First-principles data

We ran PBEsol on the (11-20) surface of HgIn4As4Se in R3m (8.6 Å film) and found that its calculated electronic band gap is 0.83 eV.
When ordered ZnSi0.5Ge0.5P2 in #6 is calculated with r2SCAN, the calculated electronic band gap is 0.00 eV.
When Bi1 F5 Sr1 in #15 is calculated with HSE06, the calculated electronic band gap is 6.01 eV.
We ran PBEsol on Fe1 Ta4 Zn1 in #124 and found that its calculated electronic band gap is 0.00 eV.
We ran HSE06 on the (001) surface of Y2Pt6Al in C2/m (12.0 Å film) and found that its calculated electronic band gap is 0.00 eV.
When a (001) slab of Ag6 Mg5 Y1 in #10 (d_slab = 14.2 Å) is calculated with r2SCAN+D3(BJ)+SOC, the calculated electronic band gap is 0.00 eV.
When Rh2PdZn3 in P4/mmm is calculated with mTASK, the calculated electronic band gap is 0.00 eV.
We ran HSE06 on a (110) slab of Cd1 Pb4 S5 in #79 (d_slab = 6.5 Å) and found that its calculated electronic band gap is 2.49 eV.
When a (11-20) slab of Au3 Cu1 in #166 (d_slab = 8.5 Å) is calculated with HSEsol, the calculated electronic band gap is 0.00 eV. Experimentally, bulk Au3 Cu1 (ordered L1_2, Pm-3m) has a band gap of 0 eV (metallic, no gap).
When ordered In0.5Al0.5Bi in #122 is calculated with sX-LDA, the calculated electronic band gap is 0.00 eV.
We ran HSE06 on O3 Sn2 Sr1 in #63 and found that its calculated electronic band gap is 1.00 eV.
When a (11-20) slab of Cl1 Cs3 F2 in #164 (d_slab = 11.0 Å) is calculated with optB88-vdW, the calculated electronic band gap is 3.76 eV.
We ran HSE06 on Co1 Ga1 Ni2 Y4 in #25 and found that its calculated electronic band gap is 0.00 eV.
When a (100) slab of In1 La1 O1 in #129 (d_slab = 8.1 Å) is calculated with HSE06, the calculated electronic band gap is 0.00 eV.
We ran HSEsol on Ag1 B1 F5 in #85 and found that its calculated electronic band gap is 0.00 eV.
We ran r2SCAN+rVV10 on a 2D sheet of Ag1 Cl3 Co1 in #36 (2-layer) (remark: not the ground state) and found that its calculated electronic band gap is 1.44 eV.
When a (101) slab of B1 Pt2 Rh4 Sc2 in #139 (d_slab = 18.4 Å) is calculated with HISS, the calculated electronic band gap is 0.00 eV.
When a 2D sheet of Hf1 Se6 Sn2 in #148 (1 ML) is calculated with mBEEF, the calculated electronic band gap is 0.84 eV.
We ran HSE06 on VIr3 in P63/mmc and found that its calculated electronic band gap is 0.00 eV.
When a (010) film of BaSr2Ga2Si2 (about 12 Å thick (on the ordered crystal's own axes)) is calculated with r2SCAN, the calculated electronic band gap is 0.00 eV.
We ran HISS on Ru in R-3m and found that its calculated electronic band gap is 0.00 eV. As measured, Ru (P63/mmc) has a band gap of 0 eV (a metal, no gap).
When a (010) slab of Al1 Ga1 In1 P3 in #9 (d_slab = 11.9 Å) is calculated with GW (G₀W₀@PBEsol), the calculated electronic band gap is 2.11 eV.
We ran HSE03 on Hf1 Pt2 S3 Se3 in #8 and found that its calculated electronic band gap is 1.23 eV.
When a (100) slab of As1 Ba1 Cd1 F1 in #129 (d_slab = 8.8 Å) is calculated with PBEsol, the calculated electronic band gap is 0.96 eV.
We ran LDA on Al2 As2 Ga3 N3 in #5 and found that its calculated electronic band gap is 0.95 eV.
We ran N12 on Pd2Co3NiSn8 in P1 and found that its calculated electronic band gap is 0.00 eV.
When a (001) slab of C4 Nb1 Ta4 in #87 (d_slab = 6.7 Å) is calculated with r2SCAN+SOC, the calculated electronic band gap is 0.00 eV.
We ran HSEsol on a (001) surface slab of Mn1 Si2 (thickness ≈ 15 Å) and found that its calculated electronic band gap is 0.00 eV.
We ran r2SCAN on the (110) surface of Ta2Co2AlSb in I-42d (6.1 Å film) and found that its calculated electronic band gap is 0.00 eV.
We ran vdW-DF-cx on ReO3 in P6/mmm and found that its calculated electronic band gap is 0.00 eV. Experimentally, ReO3 (Pm-3m) has a band gap of 0 eV (a metal, no gap).
When Ag1 Ba1 Pd1 Sr1 in #5 is calculated with HISS, the calculated electronic band gap is 0.00 eV.
When a (10-10) slab of Au2 Nb1 in #191 (d_slab = 4.0 Å) is calculated with HSEsol+SOC, the calculated electronic band gap is 0.00 eV.